Computed values

Crystal & Space group & System & Method & Remark & Result & experiment \\
\hline
RuNi$_2$Si$_6$ & P$\bar{3}$m1, #164 & - & PET-OMat-S (machine-learned potential) & - & bulk modulus 152 GPa & - \\
CrMnAs$_2$(010) slab & Pmc2$_1$, #26 & 18.2 Å thick & DFT-LDA & - & net moment 0.9 μB per atom & - \\
CaPd$_2$As$_2$ & - & slab model of the (100) surface, ca. 9 Å thick, in the ordered crystal's own setting, outermost As sites occupied by Ge & DFT (PBE) & doubtful & density of states within about 0.2 eV of the Fermi level 0.560 states/eV per atom & - \\
InSb2Se4Br & - & sheet & HSE06 hybrid DFT & - & electron affinity 4.2 eV & - \\
Sr$_2$HfTiO$_6$ & Fm$\bar{3}$m, #225 & - & DFT (PBE) & - & volume 13 Å³ per atom & - \\
InGa$_3$As$_3$Sb(010) slab & Cm, #8 & 10.4 Å thick & TPSS & - & ionization potential 4.8 eV & - \\
diamond-cubic Ge & - & - & GFN1-xTB (tight binding) & - & density of states within about 0.4 eV of the Fermi level 0.060 states/eV per atom; shear modulus (Hill average) 32.76 GPa; Young's modulus (Hill average) 84.92 GPa; elastic constant C11 103.9 GPa; elastic constant C12 52.24 GPa; elastic constant C44 38.39 GPa & shear modulus = 54.8 GPa, Young's modulus = 128 GPa, C11 = 128.35 GPa (single crystal, 298 K), C12 = 48 GPa (cubic, single crystal, 298 K), C44 = 67.1 GPa (diamond structure) \\
TeO2 & P212121 & - & DFT (PBEsol) & doubtful & energy of formation -1.1 eV per atom & TeO2 (P43212): formation enthalpy = -322.7 kJ/mol, or -1.115 eV/atom (298.15 K) \\